Calculated properties

Calculations on HfNb2N3 (P4/mmm) (at 4.5 GPa) with r2SCAN yield an a of 3.124 Å, a cell parameter along the c axis of 13.34 Å, a ρ_calc of 10.37 g/cm3, an average nearest-neighbour interatomic distance of 2.188 Å, a shortest Hf–neighbor distance in the first coordination shell of 2.196 Å and a maximum distance from Hf to its first-shell neighbors of 2.229 Å.
Calculations on GeBi4Te7 (P-3m1, no. 164) (biaxially strained by -1% in the (0001) plane) with rev-vdW-DF2 yield an a of 4.344 Å, a cell parameter along the c axis of 24.21 Å, a ρ_calc of 7.564 g/cm3, an average nearest-neighbour interatomic distance of 3.070 Å, a shortest Ge–neighbor distance in the first coordination shell of 3.007 Å and a maximum distance from Ge to its first-shell neighbors of 3.007 Å. In the lab, unstrained GeBi4Te7 (hexagonal, P-3m1) shows a = 4.352, c = 23.925 Å. In the lab, unstrained GeBi4Te7 (trigonal, P-3m1) shows a density of 7.638 g/cm³ (from X-ray cell).
Calculations on GeSi5C6 (P3m1, no. 156) (-1.5% [11-20] uniaxial strain) with PBEsol yield an a of 3.098 Å, a cell parameter along the c axis of 15.26 Å, a ρ_calc of 3.768 g/cm3, an average nearest-neighbour interatomic distance of 1.886 Å, a shortest C–neighbor distance in the first coordination shell of 1.881 Å and a maximum distance from C to its first-shell neighbors of 1.981 Å.
With PBE, we obtain for ordered Hg0.5Zn0.5O (Cmmm, no. 65) (+3.6% [100] uniaxial strain) an a of 8.341 Å, a unit-cell edge length b of 9.205 Å, a cell parameter along the c axis of 3.351 Å, a ρ_calc of 7.694 g/cm3, an average nearest-neighbour interatomic distance of 2.068 Å and a shortest Zn–neighbor distance in the first coordination shell of 1.993 Å.
Calculations on yttrium palladium germanide (YPd3Ge) (P4mm, no. 99) with PBEsol yield an a of 3.995 Å, a cell parameter along the c axis of 5.574 Å, a ρ_calc of 8.976 g/cm3, an average nearest-neighbour interatomic distance of 2.506 Å, a shortest Y–neighbor distance in the first coordination shell of 2.941 Å and a maximum distance from Y to its first-shell neighbors of 3.551 Å.
Calculations on rock-salt KBr (Fm-3m, no. 225) (P = 4 GPa) with r2SCAN yield an a of 6.254 Å, a ρ_calc of 3.232 g/cm3, an average nearest-neighbour interatomic distance of 3.127 Å, a shortest Br–neighbor distance in the first coordination shell of 3.127 Å, a maximum distance from Br to its first-shell neighbors of 3.127 Å and a volume strain εV of -15.24 %. In experiments on KBr (NaCl structure, Fm-3m) at ambient pressure, a = 6.578 Å (x-ray diffraction). In experiments on KBr (cubic, Fm-3m) at ambient pressure, the density is 2.75 g/cm³ (specific gravity).
Calculations on MgAl intermetallic (R-3m, no. 166) with PBE yield an a of 3.059 Å, a cell parameter along the c axis of 14.45 Å, a ρ_calc of 2.182 g/cm3, an average nearest-neighbour interatomic distance of 2.986 Å and a shortest Al nearest-neighbor distance of 2.986 Å.
Calculations on CuPt-ordered InP0.5As0.5 (P = 1 GPa) with PBE yield an a of 4.267 Å, a cell parameter along the c axis of 20.93 Å, a ρ_calc of 5.066 g/cm3 and an average nearest-neighbour interatomic distance of 2.592 Å.
Calculations on SnSe2O6 (Pa-3, no. 205) with r2SCAN yield an a of 8.231 Å, a ρ_calc of 4.438 g/cm3, an average nearest-neighbour interatomic distance of 1.751 Å, a shortest O–neighbor distance in the first coordination shell of 1.713 Å and a maximum distance from O to its first-shell neighbors of 1.713 Å. In the lab, it shows a = 8.172 Å (single crystal, single-crystal X-ray diffraction) and a density of 4.534 g/cm³ (α, cubic, single crystal, calculated from X-ray cell).
Calculations on zirconium tungsten molybdenum sulfide (Zr2WMoS8) (P3m1, no. 156) (-1.5% [1-100] uniaxial strain) with PBE+D3(BJ) yield an a of 3.302 Å, a cell parameter along the c axis of 24.16 Å, a ρ_calc of 5.179 g/cm3, an average nearest-neighbour interatomic distance of 2.475 Å, a shortest S–neighbor distance in the first coordination shell of 2.428 Å and a maximum distance from S to its first-shell neighbors of 2.527 Å.
Calculations on a sheet of WMoS4 (+6% uniaxial strain in its plane, at right angles to a shortest lattice vector) with PBEsol yield an a of 3.108 Å, a unit-cell edge length b of 5.772 Å, an average nearest-neighbour interatomic distance of 2.395 Å, a thickness between the outermost atoms of 3.071 Å, a shortest S–neighbor distance in the first coordination shell of 2.393 Å and a maximum distance from S to its first-shell neighbors of 2.455 Å.
Calculations on Ga3NP2 (P3m1, no. 156) with PBEsol yield an a of 3.639 Å, a cell parameter along the c axis of 8.942 Å, a ρ_calc of 4.617 g/cm3 and an average nearest-neighbour interatomic distance of 2.153 Å.
Calculations on tantalum niobium carbide (TaNb5C6) (P-6, no. 174) (biaxially strained by -2% in the (0001) plane) with r2SCAN yield an a of 5.205 Å, a cell parameter along the c axis of 6.094 Å, a ρ_calc of 8.333 g/cm3 and an ε⊥ (normal to the (0001) plane) of 1.520 %.
With PBEsol, we obtain for CrPt2CoO4 (P-1) (+2.4% biaxial strain in the (010) plane) an a of 2.896 Å, a unit-cell edge length b of 4.791 Å, a cell parameter along the c axis of 6.381 Å, a ρ_calc of 11.01 g/cm3, an average nearest-neighbour interatomic distance of 1.953 Å and a shortest Co–neighbor distance in the first coordination shell of 1.925 Å.
With r2SCAN, we obtain for In2AlSb3 (I-4m2) (+0.5% biaxial strain in the (001) plane) an a of 4.570 Å, a cell parameter along the c axis of 19.17 Å, a ρ_calc of 5.159 g/cm3, an average nearest-neighbour interatomic distance of 2.768 Å, a shortest Al–neighbor distance in the first coordination shell of 2.711 Å and a maximum distance from Al to its first-shell neighbors of 2.711 Å.
Calculations on Hf5C3Sn2 (C2/m, no. 12) (P = 3 GPa) with LDA yield an a of 5.646 Å, a unit-cell edge length b of 3.261 Å, a cell parameter along the c axis of 16.81 Å, a ρ_calc of 12.59 g/cm3, an average nearest-neighbour interatomic distance of 2.381 Å and a mean bond length between the Sn site and its 6 nearest neighbours of 2.995 Å.